Calculated properties

Task: estimate the MACE-MPA-0 (machine-learned potential) result for hcp Ir in P63/mmc (-1.5% biaxial strain in the (11-20) plane).
Answer: volume 14.2 A^3/atom
When unstrained Ir (Fm-3m) is measured, the volume is 14.15 Å³/atom (diffraction).

Q: What does LDA give for alpha-SnO in P4/nmm, No. 129 ((001)-plane biaxial strain: +1%)?
A: The volume is 16.7 A^3/atom.
Experiment gives unstrained SnO (P4/nmm) a volume of 18.13 Å³/atom (296 K, diffraction).

Task: estimate the GGA-PBE result for H2SnMoO6 in R-3.
Answer: volume 9.1 A^3/atom

Task: estimate the MACE-MPA-0 (machine-learned potential) result for RuNbO4 in Cmmm, No. 65 (uniaxial [100] strain of +3.6%).
Answer: volume 11.9 A^3/atom

Q: What does PET-MAD-S 1.6 (machine-learned potential) give for MgZnO2 in P-4m2, No. 115?
A: The volume is 11.8 A^3/atom.

Q: What does PET-MAD-S 1.6 (machine-learned potential) give for ScTiN2 in Pmmn, No. 59?
A: The volume is 10.4 A^3/atom.

Q: What does GGA-PBEsol give for NaOH in R3m?
A: The volume is 10.1 A^3/atom.
Experimentally, NaOH (P21/m) has a volume of 10.98 Å³/atom (diffraction).

Task: estimate the GGA-PBEsol result for CoPtSi2 in Pmc21, No. 26 ((001)-plane biaxial strain: +1.5%).
Answer: volume 13.4 A^3/atom